Computed values

TM run on HgZn7Se7Te [P3m1, No. 156] finished: computed minimum direct band gap = 0.422 eV
HSE06 hybrid DFT run on MgSr4S5 [I4/mmm, No. 139] finished: lattice parameter along the a axis = 4.202 Å, lattice constant c = 29.23 Å, D_calc = 3.442 g/cc, avg. NN distance rNN = 2.825 Å
MS-PBEl run on BiPd12Y2P [I4/mmm, No. 139] (remark: doubtful: it includes the strain energy of another functional's geometry) finished: ΔEf = -0.5 eV/atom
HSE06 hybrid DFT run on MoNbC2 [P-6m2], at 5 GPa finished: density of states within about 0.2 eV of the Fermi energy = 0.308 states/eV per atom, average band velocity magnitude at EF = 5.891 10⁵ m/s
HSE06 hybrid DFT run on Sn2NbS6 [P-31m, No. 162] (remark: doubtful: it includes the strain energy of another functional's geometry) finished: ΔEf = -0.6 eV/atom
HSE12s run on BiGaCo2Nb2 [I-42d, No. 122] finished: stiffness matrix element C13 = 102.4 GPa, stiffness matrix element C33 = 314.5 GPa, stiffness matrix element C44 = 77.66 GPa, Poisson's ratio from the Hill-averaged bulk and shear moduli = 0.283, longitudinal sound velocity vl (polycrystalline) = 5.495 km/s, transverse wave speed cT in a polycrystalline solid = 3.025 km/s
r²SCAN+D3(BJ) run on C10H8Cl2CuI2N2 [P-1, No. 2], +1% uniaxial strain along [100] (remark: doubtful: the result may have an error that comes from the set-up or the analysis) finished: average electron effective mass = 4.30 m₀
WC run on PbCuAgY [F-43m, No. 216] finished: ΔEf = -0.2 eV/atom
SevenNet-0+D3(BJ) (machine-learned potential) run on PbZrO3 [R-3c], +4.5% shear strain between [1-100] and [0001] finished: strain energy = 2.079 meV per atom, shear stress component = 1.976 GPa
rVV10 run on VZr2S2Se4 [P3m1, No. 156] finished: net spin moment = 0.1 Bohr magnetons per atom
HSE06 hybrid DFT run on Nb2VCr2N5 [P-1, No. 2], P-1 order finished: density of states within about 0.4 eV of the Fermi energy = 0.118 states/eV per atom, spin polarisation in the vicinity of the Fermi level = -35.86 %, highest spin moment of any atom = 2.588 μ_B
MACE-MPA-0 (machine-learned potential) run on LaPO4 [I41/a] (remark: without LO-TO splitting) finished: highest Γ-point phonon frequency = 938 cm-1 [measured: LaPO4 (P21/c): highest zone-centre phonon 1092 cm⁻¹ (powder, 295 K, infrared absorption)]